Computed values

| formula | symmetry | system | method | remark | result | experimental value |
|---|---|---|---|---|---|---|
| Ti2Ta2Cr2C3 | C2/m, no. 12 | - | r2SCAN | - | V/N 12.0 Å^3/atom | - |
| TiNiO3 | R3c, no. 161 | - | r2SCAN | not the ground state | incompressibility 204 GPa | - |
| Mn2Ru5RhGa4 | Cm, no. 8 | (010) in-plane biaxial strain of +3%, no out-of-plane cell relaxation | PBEsol+DMFT | not the ground state | long-time d-shell moment in the paramagnet (maximum over sites) 3.218 Bohr magnetons; maximum equal-time d-shell moment 3.471 Bohr magnetons | - |
| demicheleite-(Br) (bismuth sulfobromide) | - | (010)-plane biaxial strain: +2.4% | GLLB-SC | - | m_e* 0.48 m_e | - |
| Al4PAsSb2 | Cm | +3% uniaxial strain along [001] | PBEsol | - | hole eff. mass (directional harmonic avg.) 0.311 m_e; strain energy 6.316 meV per atom; uniaxial normal stress (compression negative) 2.729 GPa | - |
| NbCoCu4 | F-43m | +3% biaxial strain in the (001) plane | HSEsol | doubtful: the average over energy may be far from the value at the Fermi level itself, and can even change the other way | density of states N(E) averaged over approximately E_F ± 0.2 eV 0.174 states/eV per atom | - |
| La3Ru2Ge3 | C2/m | +1% biaxial strain in the (010) plane | r2SCAN | - | calculated energy gap 0.00 eV | - |
| stannite-type CuMn2InSe4 | I-42m | +0.5% uniaxial strain along [110] | HSE06 | - | unit-cell edge length a 5.881 Å; lattice constant c 11.74 Å; mass per unit volume 4.943 g/cm^3; average nearest-neighbour interatomic distance 2.506 Å; minimum first-shell distance around In 2.603 Å; longest center-to-vertex distance in the In coordination polyhedron 2.604 Å | unstrained CuMn2InSe4 (I-42m): a = 5.811, c = 11.574 Å (powder X-ray diffraction) |